Compound	Symmetry	System	Method	Result	experiment
AuBa2LuO6	Fm-3m, no. 225	-	LDA	theoretical band gap 1.4 eV	-
ordered AlP0.8As0.2	Imm2, no. 44	2 GPa	PET-MAD-S 1.6 (machine-learned potential)	lattice thermal conductivity at 300 K, averaged over x, y and z 55.77 W/mK; directionally averaged lattice thermal conductivity at 300 K without isotope scattering 55.77 W/mK	-
Mg2CdSc6In3	C2/m	-	LAK	density of electronic states g(E) within roughly 0.4 eV on either side of the Fermi level 0.752 states/eV per atom	-
SSeSi	C2/m, no. 12	(001) plane strained biaxially by -4.5%	r2SCAN+D3(BJ)	theoretical band gap 2.4 eV	-
GaIn3S2Se2	Cm, no. 8	-	HLE16	harmonic mean of the directional hole effective masses 0.536 mₑ	-
CoCuHfSi2	I-4m2, no. 119	-	MACE-MPA-0 (machine-learned potential)	formation energy -0.6 eV/atom	-
Pb6CdSTe6	R3m	-0.75% biaxial strain in the (0001) plane	r2SCAN	atomic volume 32 Å3/atom	-
tin monosulfide	Cmc21, no. 36	-	HSE06	theoretical minimum direct band gap 1.568 eV	SnS (alpha-SnS, orthorhombic Pnma): smallest direct gap 1.3 eV (single crystal, 300 K, spectroscopic ellipsometry)
Ru2CoPtNi2Al6	I4mm	-	HSE06	density of electronic states g(E) within roughly 0.4 eV on either side of the Fermi level 0.216 states/eV per atom; DOS spin polarization near E_F 6.95 %; largest atomic spin magnetic moment 1.540 μ_B; E_mix (ref. RuPtNiAl3 and RuCoNiAl3, both P4mm) -57.55 meV per atom	-
InLuScZn	I4/mmm, no. 139	-	optB88-vdW	theoretical band gap 0.0 eV	-
Ru3Ti	Pm-3m, no. 221	-	PBEsol	density of electronic states g(E) within roughly 0.2 eV on either side of the Fermi level 1.157 states/eV per atom; ⟨v_F⟩ 4.328 10⁵ m/s; isotropic shear modulus μ (Hill approximation) 117.8 GPa; Hill-averaged Young's modulus 309.4 GPa; elastic stiffness c11 382.3 GPa; elastic stiffness c12 222.7 GPa	-
thortveitite-type In2Ge2O7	C2/m	+1.5% biaxial strain in the (001) plane	r2SCAN	theoretical band gap 2.6 eV	unstrained In2Ge2O7 (C2/m): band gap 4.43 eV
Ag2CdPbTe4	I-42m, no. 121	-	PET-OMat-S (machine-learned potential)	elastic stiffness c44 14.03 GPa; Hill-averaged Poisson ratio 0.377; longitudinal sound velocity v_l (polycrystalline) 2.798 km/s; transverse acoustic velocity v_T in polycrystalline form 1.243 km/s; Debye temperature from elastic constants 126.8 K	-
Al2BN3	Cc, no. 9	(100) plane strained biaxially by -2%	PBEsol	lowest optical phonon frequency at Γ (imaginary shown as negative) 240.6 cm⁻¹; direction-averaged optical dielectric constant 4.845; zero-frequency electronic refractive index (directional average) 2.201	-
Hf3CN2	I4/mmm	-	rSCAN	density of electronic states g(E) within roughly 0.2 eV on either side of the Fermi level 0.218 states/eV per atom	-
ordered Ge0.25Si0.75	P-4m2, no. 115	(001) plane strained biaxially by +1.5%	optPBE-vdW	E_strain 4.420 meV per atom; average of the two in-plane principal stresses (tension taken as positive) 2.200 GPa	-